DFT results

At the r²SCAN+D3(BJ)-ATM level, ordered MoS1.5Se0.5 [Pmc2_1] shows a cell volume per atom of 18.8 Å3/atom.

According to MACE-MPA-0 (machine-learned potential), Mn3CuFe6Al6 [C2] has a cell volume per atom of 11.9 Å3/atom.

At the r²SCAN+D3(BJ) level, ordered Hf0.6Ti0.4Se2 [C2/m] shows a cell volume per atom of 24.0 Å3/atom.

At the EAM (force field) level, FePd4Pt4 [C2/m] shows a cell volume per atom of 14.3 Å3/atom.

At the r²SCAN+rVV10 level, YCoGe2 [Cmcm] shows a cell volume per atom of 17.3 Å3/atom.

According to PBEsol, SrPtZn [P6_3/mmc] has a cell volume per atom of 22.7 Å3/atom.

At the SevenNet-0 (machine-learned potential) level, Ga5Ge [Cmmm] shows a cell volume per atom of 19.2 Å3/atom.

At the PBEsol level, Hf2TiRu [P4/mmm] shows a cell volume per atom of 17.8 Å3/atom.

According to rigid-ion Morse (force field), Sr2GeO4 [Fddd] has a cell volume per atom of 16.6 Å3/atom.

According to vdW-DF-C09, VSnS2Se2 [P2/m] has a cell volume per atom of 21.4 Å3/atom.

According to SevenNet-0 (machine-learned potential), Sr2CuFeO3S [P4/nmm] has a cell volume per atom of 15.3 Å3/atom.

At the PBEsol level, Co8Au [I4/mmm] shows a cell volume per atom of 11.2 Å3/atom.

At the r²SCAN level, GdCd2 [P6/mmm] shows a cell volume per atom of 24.6 Å3/atom.

At the PBEsol level, CrAl8 [I4/mmm] shows a cell volume per atom of 15.5 Å3/atom.

According to HSE06, MgBeSi2As2P2 [C2] has a cell volume per atom of 19.8 Å3/atom.

At the r²SCAN level, Mg5Ag6Cd [C2/m] shows a cell volume per atom of 18.1 Å3/atom.

At the r²SCAN level, Mg2Au3Bi [P4/mmm] shows a cell volume per atom of 19.8 Å3/atom.

At the PBEsol level, SrPtH4 [Immm] shows a cell volume per atom of 11.8 Å3/atom.

According to GAM, CuS [F-43m] has a cell volume per atom of 18.5 Å3/atom. Experimentally, CuS (P63/mmc) has a volume of 17.04 Å³/atom (diffraction).

According to PET-OMat-S+D3(BJ) (machine-learned potential), Zn4HgSeTe4 [P1] has a cell volume per atom of 28.3 Å3/atom.

According to PET-OMat-S+D3(BJ) (machine-learned potential), CuInSeS [P1] has a cell volume per atom of 22.6 Å3/atom.

At the PBEsol level, Zn2In3MnS8 [R-3m] shows a cell volume per atom of 20.2 Å3/atom.

According to rigid-ion Morse (force field), ordered Ba0.5Sr2.5Ti2O7 [Cmmm] has a cell volume per atom of 13.3 Å3/atom.

According to PBEsol, TiRuRhIn [F-43m] has a cell volume per atom of 15.1 Å3/atom.

At the MS0 level, SbTaO4 [Cmc2_1] shows a cell volume per atom of 14.0 Å3/atom. Experimentally, SbTaO4 (Pnna) has a volume of 13.37 Å³/atom (diffraction).

According to r²SCAN+SOC, Ba2Pt4Cu5Au [Cmmm] has a cell volume per atom of 18.3 Å3/atom.

According to r²SCAN+SOC, Nb2VRu6Zn3 [Immm] has a cell volume per atom of 14.1 Å3/atom.

According to HSE06, Ga6PSb3As2 [C2] has a cell volume per atom of 25.4 Å3/atom.

At the r²SCAN+D3(BJ) level, MgSc5Ir4 [P4/mmm] shows a cell volume per atom of 18.0 Å3/atom.

At the r²SCAN+D3(BJ) level, Zr3S5Te [P31m] shows a cell volume per atom of 24.7 Å3/atom.

According to MACE-MPA-0 (machine-learned potential), Zr8Ni2AlGa [P422] has a cell volume per atom of 19.7 Å3/atom.

At the PET-OMat-S (machine-learned potential) level, AsSe [Fm-3m] shows a cell volume per atom of 21.8 Å3/atom. As measured, AsSe (P21/c) has a volume of 26.65 Å³/atom (diffraction).